Calculated properties

Al2In2P3Sb (R3m) (under biaxial strain of +2% in the (11-20) plane, other dimensions fixed) was studied in PET-OMat-S (machine-learned potential) (remark: without LO-TO splitting), where its highest zone-center phonon frequency equals 399 cm-1. Within PET-OMAD-S (machine-learned potential), Ca2Pd2In (Immm) (remark: without LO-TO splitting) is found to have a highest zone-center phonon frequency of 199 cm-1. Within DFT (PBEsol), Ag4S3 (I41/amd) (remark: without LO-TO splitting) is found to have a highest zone-center phonon frequency of 367 cm-1. Within PET-MAD-S 1.6 (machine-learned potential), AuCu2S4Sb (I-42m) (+2% uniaxial deformation along [001]) (remark: without LO-TO splitting) is found to have a highest zone-center phonon frequency of 315 cm-1. AgEuFSe (P4/nmm) (+3% strain along the [110] axis, no transverse cell relaxation) was studied in PET-OMat-S (machine-learned potential) (remark: without LO-TO splitting), where its highest zone-center phonon frequency equals 253 cm-1. InAsS4 (I-4) was studied in PET-MAD-S 1.6+D3(BJ) (machine-learned potential) (remark: without LO-TO splitting), where its highest zone-center phonon frequency equals 415 cm-1. NbNi2 (Immm) (+1.2% biaxial strain in the (001) plane) was studied in vdW-DF-cx (remark: doubtful: the differences between the cells may be largely numerical noise or rounding; without LO-TO splitting), where its highest zone-center phonon frequency equals 253 cm-1. Within GFN1-xTB (tight binding), Si9Sn (I-4) (remark: without LO-TO splitting) is found to have a highest zone-center phonon frequency of 459 cm-1. Within rVV10, RuO4 (I-42m) (at 1.5 GPa) (remark: without LO-TO splitting) is found to have a highest zone-center phonon frequency of 915 cm-1. Within DFT (PBEsol), AlGaN2 (P4/nmm) (remark: without LO-TO splitting) is found to have a highest zone-center phonon frequency of 713 cm-1. N2OTi2 (Cmc21) was studied in DFT (PBEsol) (remark: without LO-TO splitting), where its highest zone-center phonon frequency equals 871 cm-1. ilmenite CdSnO3 (R-3) (+2.4% biaxial strain in the (10-10) plane) was studied in DFT (r2SCAN) (remark: without LO-TO splitting), where its highest zone-center phonon frequency equals 607 cm-1. GeSSc4Te6 (P-3m1) was studied in rVV10 (remark: without LO-TO splitting), where its highest zone-center phonon frequency equals 255 cm-1. CdHg2Mg2Te5 (R3m) was studied in PET-MAD-S 1.6 (machine-learned potential) (remark: without LO-TO splitting), where its highest zone-center phonon frequency equals 277 cm-1. Cl4LiY (C2/m) (+2% strain along the [010] axis, no transverse cell relaxation) was studied in r²SCAN+D3(BJ) (remark: without LO-TO splitting), where its highest zone-center phonon frequency equals 308 cm-1. Al2NiPt3Y2 (P3m1) was studied in DFT (PBEsol) (remark: without LO-TO splitting), where its highest zone-center phonon frequency equals 314 cm-1. AgCo3Mo2 (P-6m2) was studied in DFT (PBEsol) (remark: without LO-TO splitting), where its highest zone-center phonon frequency equals 275 cm-1. Al4CdSb4Se (R3m) was studied in DFT (PBEsol) (remark: without LO-TO splitting), where its highest zone-center phonon frequency equals 358 cm-1. Experimentally, Si0.5Ge0.5 (diamond-type random alloy, Fd-3m) has a highest zone-centre phonon of 490 cm⁻¹ (film, 300 K, Raman scattering). Within Tersoff (force field), wurtzite SiGe (P63mc) (+1.2% shear strain between [11-20] and [0001]) (remark: without LO-TO splitting) is found to have a highest zone-center phonon frequency of 449 cm-1. AcNa2S4Y (P2/m) (at a pressure of 1.5 GPa) was studied in hybrid DFT (HSE06) (remark: without LO-TO splitting), where its highest zone-center phonon frequency equals 283 cm-1. When CoSi (P213) is measured, the highest zone-centre phonon is 420 cm⁻¹ (single crystal, infrared reflectivity). CoSi (P63/mmc) was studied in DFT (PBEsol) (remark: without LO-TO splitting), where its highest zone-center phonon frequency equals 357 cm-1. Al3GaN4 (R-3m) (-0.75% uniaxial deformation along [1-100]) was studied in DFT (PBEsol) (remark: without LO-TO splitting), where its highest zone-center phonon frequency equals 812 cm-1. Within MACE-MPA-0 (machine-learned potential), Ir8Mn (I4/mmm) (remark: without LO-TO splitting) is found to have a highest zone-center phonon frequency of 199 cm-1. Within MACE-MPA-0 (machine-learned potential), Ge2Hf3SiW3 (P-62m) (remark: without LO-TO splitting) is found to have a highest zone-center phonon frequency of 411 cm-1.